| Crystal | Symmetry | Case | Method | Remark | Result | experimental value |
|---|---|---|---|---|---|---|
| tetragonal Mn2PdZn | P4/mmm | - | revTPSS | not the ground state | DOS within ~0.2 eV of E_F 0.549 states/eV per atom; mean Fermi velocity ⟨v_F⟩ 5.256 10⁵ m/s; spin polarization near the Fermi level -36.36 %; maximum spin magnetic moment on a single atom 3.722 Bohr magnetons | - |
| Hf2ZrTiO8 | C222 | - | PBE+SOC | - | calculated lowest direct bandgap 2.957 eV | - |
| trigonal Sr2GeTe3 | P-3m1 | - | DFT-PBEsol | - | V/N 32.6 Å3/atom | - |
| orthorhombic lithium copper vanadate | Imma | - | DFT-PBEsol | - | maximum spin magnetic moment on a single atom 0.595 Bohr magnetons | ordered moment = 0.31 μB (orthorhombically distorted inverse spinel, single crystal, for Cu, elastic neutron diffraction) |
| orthorhombic RuNbO4 | Cmmm | - | vdW-DF-C09 | - | magnetic moment 0.14 μB/atom | - |
| trigonal sulphur | P3121 | - | PBE+D3(BJ) | - | V/N 23.5 Å3/atom | S (Fddd): volume = 25.32 Å³/atom (diffraction) |
| SbVO4 | Cmmm | - | DFT-r2SCAN | - | DOS within ~0.2 eV of E_F 0.122 states/eV per atom; spin polarization near the Fermi level 65.37 %; maximum spin magnetic moment on a single atom 1.462 Bohr magnetons | - |
| cubic Na2HgSn | F-43m | - | DFT-PBEsol | - | softest optical mode frequency at q = 0 (negative if unstable) 75.97 cm-1 | - |
| TiGeO4 | Cmmm | - | DFT-PBEsol | - | V/N 9.9 Å3/atom | - |
| monoclinic LiAgCSe3 | Cc | - | PBE+D3(BJ) | - | m_h* (harmonic average over directions) 0.786 mₑ | - |
| orthorhombic Ni4AuCuSn2 | Amm2 | - | SevenNet-l3i5 (machine-learned potential) | - | V/N 14.2 Å3/atom | - |
| hexagonal diamond elemental silicon | - | +2.4% uniaxial deformation along [1-100], cell otherwise fixed | GW (G₀W₀@PBE) | - | calculated band gap 0.77 eV | unstrained Si (4-layer polytype, P63/mmc): band gap = 1.2 eV (optical transmission) |
| monoclinic WVSe4 | P21/c | FM | DFT-PBE | - | DOS within ~0.4 eV of E_F 0.606 states/eV per atom; spin polarization near the Fermi level 8.44 %; maximum spin magnetic moment on a single atom 2.041 Bohr magnetons | - |
| tetradymite-type Sb2SeTe2 | R-3m | +1% biaxial strain in the (0001) plane | r2SCAN+rVV10 | - | strain energy E_s 1.535 meV atom⁻¹; average in-plane stress (σ_xx + σ_yy)/2 (tensile > 0) 0.811 GPa | - |
| baddeleyite-type titania | P21/c | (100) biaxial strain, ε = +2% | DFT-HSE06 | - | calculated band gap 3.59 eV | unstrained TiO2 (phase not stated): band gap = 3.0 eV (298 K) |
| trigonal ordered CdS0.5Se0.5 | P3m1 | - | DFT (LDA) | - | V/N 25.2 Å3/atom | - |
| GeBiGaTe4 | - | two-dimensional crystal | DFT-PBEsol | - | formation energy -0.13 eV per atom | - |
| monoclinic Hf2Nb2CN3 | Pm | (001) biaxial strain, ε = -0.75% | DFT-r2SCAN | - | lattice parameter a 5.468 Å; b 3.144 Å; cell length c 5.575 Å; crystal density 10.99 g cm⁻³; mean NN distance 2.195 Å; shortest N nearest-neighbour distance 2.202 Å | - |
| cubic ordered Sc0.25Ga0.75N | Pm-3m | (110) biaxial strain, ε = +1% | GFN1-xTB (tight binding) | - | V/N 9.9 Å3/atom | - |
| rhombohedral InSbSe3 | R3m | (0001) biaxial strain, ε = +0.75% | HSEsol | - | calculated band gap 0.76 eV | unstrained InSbSe3 (Pnma): band gap = 0.92 eV (optical measurement) |
| orthorhombic Cs2Te3 | Cmc21 | under +0.75% shear between [100] and [010] | DFT-r2SCAN | - | effective mass of electrons 0.43 mₑ | - |
| triclinic Ge2HfSiN4O2 | P1 | +2% [010] uniaxial strain | DFT-PBE | - | lattice parameter a 5.202 Å; b 5.827 Å; cell length c 5.694 Å; crystal density 4.799 g cm⁻³; mean NN distance 1.772 Å; shortest Ge nearest-neighbour distance 1.793 Å | - |
| trigonal In2GaPAs2 | P3m1 | +1% [0001] uniaxial strain | DFT-PBEsol | - | lattice parameter a 4.147 Å; cell length c 10.31 Å; crystal density 5.194 g cm⁻³; mean NN distance 2.514 Å; shortest In nearest-neighbour distance 2.550 Å; maximum first-shell bond length around indium 2.655 Å | - |
| tetragonal KSb2NbO6 | P4mm | - | PBE+D3(BJ) | doubtful | m_h* (harmonic average over directions) 5.896 mₑ | - |
| tetragonal Ba2SnZrO6 | P4/mmm | - | rigid-ion Morse (force field) | - | B_0 166 GPa | - |
| InGaNSb | Pmm2 | - | rev-vdW-DF2 | without LO-TO splitting | top zone-centre optical mode 494 cm-1 | - |
| orthorhombic ordered Ba0.5Sr0.5Fe2Se3 | Amm2 | FM | DFT-r2SCAN | - | magnetic moment 1.21 μB/atom | - |
| cubic caesium germanium bromide | - | - | WC | - | calculated band gap 0.56 eV | - |
| MnBi2Te4 | - | two-dimensional crystal | DFT-HSE06 | - | conduction band minimum below the vacuum level 3.76 eV | - |
| orthorhombic ordered Si2.5Ge0.5C2 | Imm2 | - | PET-OMat-S (machine-learned potential) | - | V/N 12.1 Å3/atom | - |
| trigonal PbSi4C3Ge2 | P3m1 | - | vdW-DF-cx | - | DOS within ~0.2 eV of E_F 0.149 states/eV per atom | - |
| WZ indium(III) phosphide | - | +0.8% [1-100] uniaxial strain | Vashishta (force field) | - | softest optical mode frequency at q = 0 (negative if unstable) 75.71 cm-1 | - |